Task: estimate the r²SCAN+U result for GeV3O9 in Cc.
Answer: atomic volume 15 Å³ per atom

Q: What does r²SCAN give for Mn5FeCo4 in P4/mmm?
A: The atomic volume is 12 Å³ per atom.

Q: What does r²SCAN+rVV10 give for K3SbSe3 in P213?
A: The atomic volume is 33 Å³ per atom.
Experiment gives K3SbSe3 (P213) a volume of 33.51 Å³/atom (diffraction).

Task: estimate the r²SCAN+rVV10 result for WTe3O12 in R-3.
Answer: atomic volume 12 Å³ per atom

Task: estimate the r²SCAN result for GaAlAsP in R3m.
Answer: atomic volume 22 Å³ per atom

Task: estimate the r²SCAN result for sulvanite copper niobium sulfide in P-43m.
Answer: atomic volume 21 Å³ per atom
Experimentally, Cu3NbS4 (P-43m) has a volume of 20.80 Å³/atom (294 K, diffraction).

Q: What does r²SCAN give for PbSc2S4 in Pnma?
A: The atomic volume is 22 Å³ per atom.
Measurements on it find a volume of 21.40 Å³/atom (diffraction).

Q: What does r²SCAN give for brannerite-type copper(II) metavanadate in C2/m?
A: The atomic volume is 11 Å³ per atom.

Task: estimate the r²SCAN result for ThCr2Si2-type LaCo2Si2.
Answer: atomic volume 16 Å³ per atom
In experiments on it, the volume is 16.27 Å³/atom (diffraction).

Q: What does r²SCAN+rVV10 give for ordered Mg0.4Hg0.2Zn0.4Se in I-4m2?
A: The atomic volume is 25 Å³ per atom.

Task: estimate the r²SCAN result for CaFe4Sb12 in Im-3.
Answer: atomic volume 23 Å³ per atom

Q: What does r²SCAN give for Ca2PF in Pmmn?
A: The atomic volume is 21 Å³ per atom.

Task: estimate the r²SCAN result for KBaTa2O6 in P4/mmm.
Answer: atomic volume 13 Å³ per atom

Task: estimate the PBEsol result for TiNb2C2 in R-3m.
Answer: atomic volume 12 Å³ per atom

Q: What does r²SCAN+rVV10 give for In2S3 in Fddd?
A: The atomic volume is 23 Å³ per atom.
As measured, In2S3 (R-3c) has a volume of 21.83 Å³/atom (diffraction).

Task: estimate the r²SCAN+rVV10 result for PaOI2 in R3m.
Answer: atomic volume 27 Å³ per atom